rhombohedral ordered Hf0.6Zr0.4O2 (space group R-3m) / PET-OMat-S (machine-learned potential) (remark: without LO-TO splitting) / highest Γ-point phonon frequency 627 cm⁻¹
monoclinic ordered SnS0.75Te0.25 (space group C2/c) / PET-OMat-S (machine-learned potential) / lowest optical-branch frequency at the BZ center (negative for an imaginary mode) -70.35 cm⁻¹
trigonal Au3Cu2 intermetallic (space group P-3m1), +3.6% strain along [11-20], no Poisson relaxation / HSE06 / average DOS within approximately ±0.2 eV of the Fermi level 0.234 states/eV per atom
orthorhombic Bi2Se3 (space group Pnma), [010] axis strained uniaxially by +0.75% / GFN1-xTB (tight binding) (remark: doubtful: it relaxed to a cell whose proportions differ from the given one's by over 8%) / cell volume per atom 25.2 A^3/atom; vs measured: unstrained Bi2Se3 (Pnma): volume = 28.11 Å³/atom (diffraction)
trigonal Y2Pd4In3 intermetallic (space group P-3m1) / PBEsol / cell volume per atom 19.2 A^3/atom
C40 TaSi2, under biaxial strain of +1.5% in the (0001) plane / v2-sregTM / average DOS within approximately ±0.2 eV of the Fermi level 0.334 states/eV per atom
delta-WC / HSE06 / average DOS within approximately ±0.2 eV of the Fermi level 0.088 states/eV per atom / G_Hill 323.0 GPa / isotropic Young's modulus in the Voigt–Reuss–Hill (VRH) scheme 773.6 GPa / stiffness matrix element C11 789.6 GPa / stiffness matrix element C12 249.0 GPa / stiffness matrix element C13 176.9 GPa; vs measured: shear modulus = 270 GPa (ceramic, typical value), Young's modulus = 700 GPa (single crystal, whisker, along its axis), C11 = 720 GPa (single crystal, ultrasonic pulse-echo), C12 = 254 GPa (single crystal, ultrasonic pulse-echo), C13 = 267 GPa (single crystal)
AuSbTe (space group C2/c) / PBEsol (remark: doubtful: it relaxed to a cell whose proportions differ from the given one's by over 8%) / calculated bandgap 0.00 eV
tetragonal Mo2IrCo intermetallic (space group P4/mmm) / BLYP (remark: doubtful: it includes the strain energy of another functional's geometry) / formation energy per atom -0.09 eV/atom
monoclinic manganese iridium oxide (Mn2IrO4) (space group P2/m) / r²SCAN / cell volume per atom 11.1 A^3/atom
trigonal strontium rhodium selenide (SrRh2Se6) (space group P-31m) / PBEsol / K0 77 GPa
orthorhombic Sc2Cu2Al2InSn (space group Cmmm), under biaxial strain of +2.25% in the (100) plane / PBEsol / cell volume per atom 17.9 A^3/atom
orthorhombic PtHg4Cu3 intermetallic (space group Pmmm) / r²SCAN / cell volume per atom 16.6 A^3/atom
orthorhombic NaHS (space group Pmc2_1) / PBEsol / average electron effective mass 0.42 m₀
B2 MnPd (space group Pm-3m), under biaxial strain of -1% in the (111) plane / HSE06 (remark: not the ground state) / net magnetization 2.43 μB/atom
monoclinic Ga7P6Sb (space group Cm) / BEEF-vdW (remark: doubtful) / hole conductivity effective mass (directional harmonic mean) 0.309 m₀